Simulation summary

- LaAlGe (I41md): DFT-PBE (remark: doubtful) density of electronic states g(E) within roughly 0.2 eV on either side of the Fermi level 0.232 states/eV per atom
- ferroelectric LiTaO3 (R3c), (11-20) surface, 7.8 Å film: DFT-PBE average distance from each atom to its closest neighbor 1.906 Å, film thickness (nucleus to nucleus) 7.929 Å, closest atom–atom distance 1.796 Å
- (001)-oriented Hf₅CN₄ surface (No. 87), 6.8 Å thick: DFT-PBE average distance from each atom to its closest neighbor 2.214 Å, film thickness (nucleus to nucleus) 4.773 Å, closest atom–atom distance 2.149 Å
- ZrHfBr₇Cl (No. 1): DFT (LDA) cell volume per atom 29 Å³ per atom
- iridium(IV) oxide, (100)-oriented slab, t ≈ 11 Å, outermost O atoms replaced with Se: DFT-PBEsol density of electronic states g(E) within roughly 0.2 eV on either side of the Fermi level 0.674 states/eV per atom
- CoFe₂ (No. 69): DFT-r2SCAN density of electronic states g(E) within roughly 0.2 eV on either side of the Fermi level 0.420 states/eV per atom, average electron speed at the Fermi level 5.592 10⁵ m/s, near-E_F spin polarization -36.66 %, max. atomic spin moment m_s 2.765 Bohr magnetons
- Zn₅MnO₆ (No. 156): HSEsol max. atomic spin moment m_s 4.505 Bohr magnetons
- HfO2 (P42/nmc), neutral Hf interstitial, under +2.25% of biaxial strain in the (001) plane, 24-atom cell, Hf-rich: DFT-PBEsol (remark: doubtful: it includes the strain energy of another functional's geometry) defect formation enthalpy ΔH_f 3.8 eV
- (110)-oriented lithium metagallate surface (No. 123), 6.4 Å thick: DFT-r2SCAN electron affinity (EA) 4.8 eV
- ZrTi4N5 (C2/m), (100) surface, 17.5 Å film: BLYP (remark: doubtful: it includes the strain energy of another functional's geometry) γ_surf 2.2 J m⁻²
- WZ indium monoarsenide, at a (0001) biaxial strain of -3%: B3LYP (remark: doubtful: the run may have ended in a false, metastable or unconverged electronic or spin state) calculated widest gap in the density of states around E_F 0.767 eV, calculated E_gap (HOMO-LUMO) 0.767 eV [expt.: InAs (wurtzite, P63mc): band gap = 0.48 eV (nanostructure, 10 K, polarized photocurrent spectroscopy)]
- zinc-blende cadmium(II) selenide: DFT-PBE cell volume per atom 30 Å³ per atom [expt.: CdSe (P63mc): volume = 28.05 Å³/atom (diffraction)]
- PtSnS₄ (No. 12), freestanding sheet, 3 layers thick: PBE+D3(BJ) calculated direct band gap 0.994 eV
- MoSeTe (P63mc), neutral Se interstitial, 24-atom cell, from the pure elements: r2SCAN+rVV10 (remark: doubtful: it includes the strain energy of another functional's geometry) defect formation enthalpy ΔH_f 3.5 eV
- ScIn3C3 (P-6m2), (11-20) surface, 9.5 Å film: DFT-r2SCAN γ_surf 0.3 J m⁻²
- AuAg₂ (No. 15): EAM (force field) cell volume per atom 17 Å³ per atom